According to DFT-HSE06, potassium copper sulfide (KCu3S2) in R-3m, rhombohedral has a calculated band gap of 2.14 eV. In experiments on KCu3S2 (C2/m), the band gap is 1.46 eV (powder, UV-vis absorption). At the r2SCAN+rVV10 level, Cs2Cd3Te4 in Pnma shows a modulus of rigidity (G) of 9 GPa and a modulus of elasticity of 23 GPa. According to DFT-PBEsol, Ca2LiC6S2 in R3m, rhombohedral has a volume per atom of 14.4 Å³/atom. According to DFT-r2SCAN, Cu2ZnGeTeS3 in Cm has an E_form of -0.44 eV atom⁻¹. According to DFT-PBEsol, intermetallic TiNbRu2(110) in P4/mmm, tetragonal has a work function φ of 4.51 eV. According to evGW0, wurtzite aluminium arsenide in P63mc, hexagonal has a calculated band gap of 2.84 eV. Measurements on AlAs (cubic, F-43m) find a band gap of 2.16 eV (indirect). At the DFT-r2SCAN level, dysprosium copper germanide (DyCu2Ge2) in I4/mmm, tetragonal shows an E_form of -0.56 eV atom⁻¹. At the DFT-r2SCAN level, KTe2O6 in R-3m shows a calculated Eg^dir of 1.14 eV. At the r2SCAN+U level, AlCr12Rh7O48 in P1 shows a modulus of rigidity (G) of 38 GPa and a modulus of elasticity of 86 GPa. At the r2SCAN+U level, CrVO4 in Pmn21 shows a ρ of 4.65 g/cm³ and an energy relative to competing phases of 44 meV per atom. At the r2SCAN's bands fitted to HSE06's (with spin-orbit coupling) level, silver magnesium gallium selenide (AgMgGaSe3) in Cm, monoclinic shows an Eg used (HSE06+SOC) of 1.30 eV. At the DFT-r2SCAN level, a (011) slab of cobalt nickel boride (Co2NiB) in Pnma, orthorhombic shows a γ_surf of 2.60 J/m^2. According to DFT-r2SCAN, orthorhombic perovskite sodium metaantimonate has a volume per atom of 11.3 Å³/atom. Experiment gives it a volume of 11.21 Å³/atom (diffraction). According to r2SCAN+rVV10, In2Zn4As3I5(100) in Amm2, orthorhombic has a γ_surf of 0.44 J/m^2. According to DFT (LDA), TcMo4SiB2 in I4/mcm, tetragonal has a modulus of rigidity (G) of 136 GPa and a modulus of elasticity of 357 GPa. At the DFT-r2SCAN level, LaHfN2 in Fd-3m shows an optical transmission window width above the lowest-energy plasmon of 0.18 eV, a width of the photon-energy range with indefinite permittivity of 0.00 eV, a C*ab of 55, a CIELAB lightness of 51, a redness (a*) of 55 and a b* component in CIE L*a*b* color space of 6. At the DFT-r2SCAN level, intermetallic Sr4LaIr in I4/m, tetragonal shows a volume per atom of 45.5 Å³/atom. At the DFT-r2SCAN level, terbium indium fluoride (TbInF4) in Cm, monoclinic shows a modulus of rigidity (G) of 19 GPa and a modulus of elasticity of 48 GPa. At the Boltzmann equation in PET-MAD, on a structure that the potential relaxed and DFT didn't level, WTiCsAsO8 in P3, trigonal (temperature: 300) shows an off-diagonal fraction κOD/κL at 300 K (phonon Boltzmann transport, MLFF) of 32.10 %, a four-phonon scattering fraction for heat-carrying phonons at 300 K (BTE, MLIP) of 20.2 %, a κ-weighted median phonon MFP (MLIP, BTE, 300 K) of 2.8 nm, a MLIP lattice thermal conductivity in the a direction at 300 K from the phonon BTE of 1.15 W/m·K, a κ_lat along the b axis at 300 K from the phonon Boltzmann equation with a machine-learned potential of 1.15 W/m·K and a c-axis phonon thermal conductivity κph at T = 300 K (Boltzmann transport equation, MLFF) of 0.49 W/m·K. At the r2SCAN+rVV10 level, intermetallic HgGa2 in P-3m1, trigonal shows a ρ of 9.46 g/cm³, an energy relative to competing phases of 111 meV per atom, an E_coh per atom of 2.16 eV atom⁻¹ and a DOS at EF of 0.36 per eV per atom. At the DFT-r2SCAN level, magnesium titanium aluminum boride (Mg2Ti3AlB12) in P6/mmm, hexagonal shows an E_form of -0.65 eV atom⁻¹. According to DFT-r2SCAN, Mg2Cu3Zn in P63/mmc has a net spin moment of 0.00 Bohr magnetons per atom. At the DFT-r2SCAN level, ScNb2MoC3H in R3m, rhombohedral shows a bulk modulus K of 234 GPa. According to PET-OMAD, anharmonic (SCPH), on a structure that the potential relaxed and DFT didn't, titanium nitride (Ti4N3) in Cmmm, orthorhombic (temperature: 300) has a static frequency of the softest supercell mode at 300 K from SCPH with an MLIP of 91 1/cm, a lowest cell-doubling ω_static (SCPH, 300 K, MLIP) of 110 1/cm, an anharmonicity measure σ including zero-point motion at 300 K from SCPH with a machine-learned potential of 0.16, a vibrational contribution to the free energy at 300 K by SCPH with a machine-learned force field (MLFF) of 55.5 meV per atom, an onset temperature of phonon stability (SCPH, ML potential) of 0.0 K and a lattice anharmonicity σ at 300 K (SCPH with a machine-learned force field, zero-point effects omitted) of 0.14.